1. CdZn2Se3 in P3m1, No. 156, at 3 GPa: Stillinger-Weber (force field) volume per atom 23.2 Å³/atom
2. AlPd2 in I4/mmm, No. 139: MS-PBEl volume per atom 14.3 Å³/atom
3. MnTe (manganese telluride) in Cmc2_1, No. 36: DFT (r2SCAN) volume per atom 31.5 Å³/atom [experiment: MnTe (P63/mmc): volume = 25.20 Å³/atom (diffraction)]
4. cubic antiperovskite Mg3NAs, at 2.5 GPa: MS-B86bl volume per atom 14.8 Å³/atom
5. AlGeP in R3m, No. 160: SCAN+rVV10 volume per atom 21.1 Å³/atom
6. c-Zr3N4 in I-43d, -0.5% biaxial strain in the (110) plane: hybrid DFT (HSE06) volume per atom 10.9 Å³/atom [experiment: unstrained Zr3N4 (I-43d): volume = 10.94 Å³/atom (diffraction)]
7. InBiO3 in R-3, No. 148, at 2 GPa: PET-MAD-S 1.6 (machine-learned potential) volume per atom 14.0 Å³/atom [experiment: InBiO3 (Pna21) at ambient pressure: volume = 13.99 Å³/atom (diffraction)]
8. Mg3Pt2AuGa3 in P-62m, No. 189: r²SCAN+SOC volume per atom 17.3 Å³/atom
9. FrCsAgScCl6 in F-43m, No. 216: PET-MAD-S 1.6 (machine-learned potential) volume per atom 28.8 Å³/atom
10. Hf4GaPbAs6 in I-42m, No. 121: rMS-RPBEl volume per atom 19.5 Å³/atom
11. MoRu3Si2 in P4/mmm, No. 123: PET-OMAD-S (machine-learned potential) volume per atom 12.9 Å³/atom
12. antifluorite Li2Te in Fm-3m, -1% biaxial strain in the (001) plane: r²SCAN+D3(BJ) volume per atom 22.0 Å³/atom [experiment: unstrained Li2Te (Fm-3m): volume = 22.93 Å³/atom (diffraction)]